ZrRhIn5 (P4/mmm) was studied in r2SCAN, where its 5p orbital population per In atom (occupied states) equals 2.0 and its band center ε_5p − EF of occupied In states equals -3.82 eV.
Within r2SCAN+rVV10, monoclinic La3ScSb4 (P2/c) is found to have a V/N of 32.4 Å^3/atom.
LaHfRh2 (Cmcm) was studied in r2SCAN, where its 4d orbital population per Rh atom (occupied states) equals 8.3 and its band center ε_4d − EF of occupied Rh states equals -2.71 eV.
cubic EuMgCdTl (F-43m) was studied in r2SCAN, where its wavelength of the reflectance dip equals 440 nm and its dip reflectance equals 53 %.
Within r2SCAN, SrCaRu2O6 (Pmc21) is found to have a V/N of 11.8 Å^3/atom.
Within r2SCAN, BaCo4B4 (P42/n) is found to have a PDOS(EF) of barium 5d orbitals per eV per atom of Ba of 0.19, a PDOS(EF) of cobalt 3d orbitals per eV per atom of Co of 0.49 and a PDOS(EF) of boron 2p orbitals per eV per atom of B of 0.18.
Within r2SCAN+rVV10, monoclinic Ba3SrAu2 (C2/m) is found to have an average net Bader charge per Ba atom of 0.87 e, an average net Bader charge per Sr atom of 0.88 e and an average net Bader charge per Au atom of -1.75 e.
hexagonal Cu6GeMoS8 (P63mc) was studied in r2SCAN, where its magnitude of the Mo quadrupole coupling constant equals 0.469 MHz and its highest zero-field quadrupole resonance frequency of the Mo nuclei equals 0.141 MHz.
Within r2SCAN, Mg2SbSe (R-3m) is found to have an unscreened Drude plasma energy of 4.66 eV, a smallest principal Drude plasma energy ħω_p of 0.57 eV, a lowest plasmon frequency of 15.75 eV, an onset of interband transitions of 1.05 eV, a −Re(ε)/Im(ε) at a wavelength of 633 nm of 0.16 and a total solar absorptance of an opaque surface of 53 %.
Within r2SCAN, orthorhombic Ba3Y2H2O5 (Imm2) is found to have a second-order elastic constant C11 of 138 GPa, a second-order elastic constant C12 of 35.7 GPa, a second-order elastic constant C13 of 55.1 GPa, a second-order elastic constant C22 of 92.3 GPa, a second-order elastic constant C23 of 38.0 GPa and a second-order elastic constant C33 of 131 GPa.
CsKUS3 (C2/c) was studied in r2SCAN+rVV10, where its total magnetic moment per atom equals 0.33 Bohr magnetons per atom.
Within r2SCAN, orthorhombic Sc7Pd2Te2 (Imm2) is found to have an average net Bader charge per Sc atom of 1.33 e, an average net Bader charge per Pd atom of -2.95 e and an average net Bader charge per Te atom of -1.71 e.
orthorhombic Ta5Nb (Cmmm) was studied in r2SCAN, where its DOS at the Fermi level (SOC included) equals 1.31 per eV per atom and its SOC-corrected cohesive energy equals 7.32 eV/atom.
tetragonal AuInF6 (P41212) was studied in HSE06, where its calculated smallest direct gap equals 4.69 eV, its calculated Eg^SOC equals 4.52 eV and its calculated smallest direct gap including spin–orbit coupling (SOC) equals 4.55 eV.
Ta3W (Cm) was studied in r2SCAN, where its second-order elastic constant C46 equals -0.6 GPa.
monoclinic SrAcGaS4 (P21/m) was studied in r2SCAN+rVV10, where its effective electron mass at 7° to the c direction equals 0.51 m_0, its electron effective mass me* along the b direction equals 0.64 m_0 and its electron mass in a direction 7° away from the perpendicular to the b–c plane equals 0.73 m_0.
Mg2Al17 (R-3m) was studied in r2SCAN, where its interband part of Im ε(ω) at a photon energy of 0.5 eV equals 259, its interband part of Im ε(ω) at a photon energy of 0.75 eV equals 124, its interband part of Im ε(ω) at a photon energy of 1 eV equals 78, its interband part of Im ε(ω) at a photon energy of 1.25 eV equals 57, its interband part of Im ε(ω) at a photon energy of 1.5 eV equals 42 and its interband part of Im ε(ω) at a photon energy of 2 eV equals 23.
Within r2SCAN, orthorhombic RuIr3Si2 (Pmc21) is found to have an interband part of Im ε(ω) at a photon energy of 0.5 eV of 54, an interband part of Im ε(ω) at a photon energy of 0.75 eV of 46, an interband part of Im ε(ω) at a photon energy of 1 eV of 33, an interband part of Im ε(ω) at a photon energy of 1.25 eV of 32, an interband part of Im ε(ω) at a photon energy of 1.5 eV of 32 and an interband part of Im ε(ω) at a photon energy of 2 eV of 24.
Within r2SCAN, SrMgCu2Si2 (P-3m1) is found to have a plasma frequency ωp of 4.74 eV, an rms band velocity at the Fermi level of 6.36 ×10⁵ m/s, a product of electrical resistivity ρ and carrier mean free path λ of 14.6 ×10⁻¹⁶ Ω m², a ħω_p,min of 4.01 eV, a ħω_p (max) of 5.07 eV and a ρ × λ (best axis) of 13.1 ×10⁻¹⁶ Ω m².
triclinic AgNi(SO4)F (P-1) was studied in r2SCAN+U, where its average net Bader charge per Ag atom equals 0.78 e, its average net Bader charge per Ni atom equals 1.49 e, its average net Bader charge per S atom equals 4.06 e, its average net Bader charge per O atom equals -1.39 e and its average net Bader charge per F atom equals -0.75 e.
Experimentally, CsGe (P-43n) has a volume of 39.77 Å³/atom (296 K, diffraction). tetragonal CsGe (I41/acd) was studied in r2SCAN, where its V/N equals 39.0 Å^3/atom.
Within r2SCAN, tetragonal HfGeTe (P4/nmm) is found to have an interband part of Im ε(ω) at a photon energy of 0.5 eV of 23, an interband part of Im ε(ω) at a photon energy of 0.75 eV of 8.6, an interband part of Im ε(ω) at a photon energy of 1 eV of 4.7, an interband part of Im ε(ω) at a photon energy of 1.25 eV of 4.9, an interband part of Im ε(ω) at a photon energy of 1.5 eV of 6.3 and an interband part of Im ε(ω) at a photon energy of 2 eV of 6.9.
cubic Y12MgCu6 (Im-3) was studied in r2SCAN, where its second-order elastic constant C11 equals 95.0 GPa, its second-order elastic constant C12 equals 34.5 GPa and its second-order elastic constant C44 equals 28.0 GPa.
orthorhombic Sc2TiNi2 (Immm) was studied in r2SCAN, where its interband part of Im ε(ω) at a photon energy of 0.5 eV equals 84, its interband part of Im ε(ω) at a photon energy of 0.75 eV equals 55, its interband part of Im ε(ω) at a photon energy of 1 eV equals 42, its interband part of Im ε(ω) at a photon energy of 1.25 eV equals 36, its interband part of Im ε(ω) at a photon energy of 1.5 eV equals 27 and its interband part of Im ε(ω) at a photon energy of 2 eV equals 16.